Calculated properties

Compound  Space group  Case  Method  V/N [Å³ per atom]  expt.
FePtNi6  #225  -  MACE-MPA-0 (machine-learned potential)  11.8  -
AlSb (aluminum antimonide)  #216  (110) biaxial strain, ε = +1.5%  DFT-PBE  30.8  unstrained AlSb (F-43m): volume = 28.86 Å³/atom (diffraction)